Computed values

monoclinic CdN6 in No. 5, +2.4% uniaxial strain along [100], other dimensions held by TASK -> calculated Eg^dir 3.305 eV
t-ZrO2, +2% biaxial strain in the (100) plane by GW (G0W0@PBEsol) -> calculated Eg^dir 5.731 eV; vs expt.: ZrO2 (tetragonal, P42/nmc): smallest direct gap = 5.87 eV (film, nanostructure, 5 nm layers in Al2O3 nanolaminate, Al2O3 absorption subtracted, optical transmission and reflection)
AcRhH6 in R-3m, -3% biaxial strain in the (0001) plane by DFT-HSE06 -> calculated Eg^dir 3.268 eV, strain energy 8.655 meV atom⁻¹, average in-plane normal stress (+ tensile, − compressive) -4.767 GPa
Sr3OSe2 in P-3m1 by WC -> calculated Eg^dir 2.213 eV
tetragonal HfSrO3 in No. 140, +3% biaxial strain in the (001) plane, other dimensions held by DFT-HSE06 -> calculated Eg^dir 5.553 eV; vs expt.: HfSrO3 (Pnma): band gap = 6.1 eV (film, spectroscopic ellipsometry)
monoclinic PbK2STe in No. 11, +1.2% shear strain between [100] and [010] by DFT-HSE06 -> calculated Eg^dir 1.911 eV
Sr2AsBr in R-3m, +3.6% biaxial strain in the (0001) plane by DFT (LDA) -> calculated Eg^dir 1.124 eV
rhombohedral PbBaF6 in No. 166 by DD-r²SCANH -> calculated Eg^dir 8.141 eV
Cs2Na2OIBr in I4mm by DSH -> calculated Eg^dir 4.642 eV
tetragonal GeC in No. 136 by MS-PBEl -> calculated Eg^dir 2.742 eV
tetragonal ZnK2GeO4 in No. 82 by DD-r²SCANH -> calculated Eg^dir 6.609 eV
rhombohedral Zn4CdS3Te2 in No. 160 by HISS -> calculated Eg^dir 1.679 eV, harmonic mean of the directional hole effective masses 0.319 m_0, Hill-averaged shear modulus GH 27.44 GPa, VRH-averaged elastic modulus E 71.84 GPa, elastic stiffness constant C11 100.4 GPa, elastic stiffness constant C12 45.47 GPa